Calculated properties

With r²SCAN, we obtain for 6H-perovskite Ba3HoRu2O9 (remark: without LO-TO splitting) a highest zone-center phonon frequency of 797 cm⁻¹.
With r²SCAN, we obtain for Ba3W2O9 in No. 167 (remark: without LO-TO splitting) a highest zone-center phonon frequency of 866 cm⁻¹.
With r²SCAN, we obtain for TiNiSi-type MnCoSi (remark: without LO-TO splitting) a highest zone-center phonon frequency of 440 cm⁻¹.
With r²SCAN, we obtain for high-temperature hexagonal barium monoaluminate (remark: has imaginary modes; without LO-TO splitting) a highest zone-center phonon frequency of 971 cm⁻¹.
With r²SCAN+rVV10, we obtain for elpasolite Cs2NaYBr6 (remark: has imaginary modes; without LO-TO splitting) a highest zone-center phonon frequency of 207 cm⁻¹.
With r²SCAN+rVV10, we obtain for Bi2Sb2Te3Se3 in No. 160 (remark: without LO-TO splitting) a highest zone-center phonon frequency of 185 cm⁻¹.
Calculations on half-Heusler TiCoAs with r²SCAN (remark: without LO-TO splitting) yield a highest zone-center phonon frequency of 289 cm⁻¹.
Calculations on B20 CoSi in P213 with r²SCAN (remark: without LO-TO splitting) yield a highest zone-center phonon frequency of 441 cm⁻¹. Measurements on CoSi (P213) find a highest zone-centre phonon of 420 cm⁻¹ (single crystal, infrared reflectivity).
Calculations on La2ZnMnO6 in C2/m with r²SCAN+U (remark: without LO-TO splitting) yield a highest zone-center phonon frequency of 688 cm⁻¹.
Calculations on MnScAlS4 in Imma with r²SCAN (remark: without LO-TO splitting) yield a highest zone-center phonon frequency of 415 cm⁻¹.
With r²SCAN, we obtain for FeSi-type osmium monosilicide in No. 198 (remark: without LO-TO splitting) a highest zone-center phonon frequency of 478 cm⁻¹.
With r²SCAN+rVV10, we obtain for K6IBr5 in No. 12 (remark: without LO-TO splitting) a highest zone-center phonon frequency of 150 cm⁻¹.